Simulation summary

Ag4NiTe4 (P-43m) / r²SCAN+rVV10 / net magnetic moment 0.0 μB per atom
Ir₂YBa₄NaO₁₂ (R-3m) / r2SCAN meta-GGA (remark: the magnetic order is undecided) / largest atomic moment 1.12 μB / magnetisation 0.00 T
Ti2RhCu2Ge2Si2 (P4/nmm) / r2SCAN meta-GGA / density 6.88 g/cm³ / energy above competing phases 80 meV/atom / cohesive energy 4.87 eV/atom / states at Fermi level 0.39 per eV per atom
LiSi2N3 (P61) / GW (G0W0 from r²SCAN) / computed band gap 6.5 eV [measured: LiSi2N3 (Cmc21): band gap 6.4 eV (powder)]
zirconium niobium molybdenum nitride (ZrNbMoN₅) (P4mm) / r2SCAN meta-GGA / net magnetic moment 0.0 μB per atom
CuHg3AlO5 (P21) / r²SCAN+rVV10 / volume 14 Å³ per atom
cobalt palladium zirconium oxide (CoPd₂ZrO₆) (P-1) / r²SCAN+U / largest atomic moment 2.61 μB / magnetisation 0.00 T / lead of parallel spins over the best other order -5 meV per magnetic atom
Hf₇SiO₁₆ (P1) / r2SCAN meta-GGA / shear modulus 73 GPa / Young's modulus 191 GPa
AgCo2O4 (P2/c) / HSE06 hybrid DFT / volume 12 Å³ per atom
Ir4O (Pm-3m) / r2SCAN meta-GGA / density 19.14 g/cm³ / energy above competing phases 1236 meV/atom / cohesive energy 5.32 eV/atom / states at Fermi level 0.96 per eV per atom
Rb2Li8Ca7B54F8 (P4mm) / HSE06 hybrid DFT / computed band gap 0.4 eV
LuOsPd intermetallic (Pnma) / r2SCAN meta-GGA / formation energy -0.4 eV per atom
chromium tin phosphide (CrSn₃P₄) (P2/c) / r²SCAN+rVV10 / largest atomic moment 2.81 μB / magnetisation 0.00 T / size of the spin polarisation at Fermi level 0.00 % / lead of parallel spins over the best other order -39.1 meV per magnetic atom
InRhVO6 (Pc) / r2SCAN meta-GGA / volume 11 Å³ per atom
Na₁₄Se₃P₄O₁₆ (P1) / r2SCAN meta-GGA / formation energy -2.1 eV per atom
PrSrBaSbO₆ (F-43m) / r2SCAN meta-GGA (remark: 4f moments left out) / net magnetic moment 0.0 μB per atom
zinc platinum sulfide (ZnPt₃S₄) (P-43n) / r²SCAN+rVV10 / net magnetic moment 0.0 μB per atom
lanthanum titanium oxide (LaTi₃O₆) (P-1) / r²SCAN+U / volume 12 Å³ per atom
Zr₃Co intermetallic (Cmcm) / DFT (PBEsol) / formation energy -0.2 eV per atom
Al₂Mn₅K₃Ge₂O₁₈ (P2₁) / HSE06 hybrid DFT / computed band gap 2.4 eV
magnesium zinc selenide (MgZn₃Se₄) (I-42m) / a photovoltaic cell's simulation (drift-diffusion, with HSE06's gap and AMSET on r²SCAN's bands) / cell efficiency under the laser at 450 nm 64.2 % / fill factor under the laser at 450 nm 86 % / short-circuit current per watt under the laser at 450 nm 358 mA/W / open-circuit voltage under the laser at 450 nm 2.09 V
MnGaB (P2/c) / r2SCAN meta-GGA / computed band gap 0.0 eV
Mn₂S₃O₁₂ (P-1) / r²SCAN+U+rVV10 / volume 13 Å³ per atom
B1 CdTe / r²SCAN+rVV10 / volume 28 Å³ per atom [measured: CdTe (F-43m): volume 34.01 Å³/atom (diffraction)]
gallium titanium sulfide (Ga₂TiS₅) (Pm) / r²SCAN+rVV10 / formation energy -1.1 eV per atom
Nb12CrGa5C6 (P-62m) / r2SCAN meta-GGA / volume 15 Å³ per atom
bismuth chromium sulfide (Bi₂CrS₄) (C2/m) / r²SCAN+rVV10 (remark: the magnetic order is undecided) / net magnetic moment 0.1 μB per atom
Mn2Cu (I4/mmm) / r2SCAN meta-GGA / largest atomic moment 3.72 μB / magnetisation 0.00 T / size of the spin polarisation at Fermi level 0.00 % / lead of parallel spins over the best other order -328 meV per magnetic atom
bismuth gallium selenide (Bi₃GaSe₆) (R-3m) / r²SCAN+rVV10 / formation energy -0.3 eV per atom
TlLaTe2 (Fm-3m) / HSE06 hybrid DFT / computed band gap 1.0 eV
dysprosium vanadium oxide (DyV₂O₄) (I4₁md) / r²SCAN+U (remark: 4f moments left out) / net magnetic moment 0.0 μB per atom
CaBa₃GeN₄ (P1) / r2SCAN meta-GGA / volume 21 Å³ per atom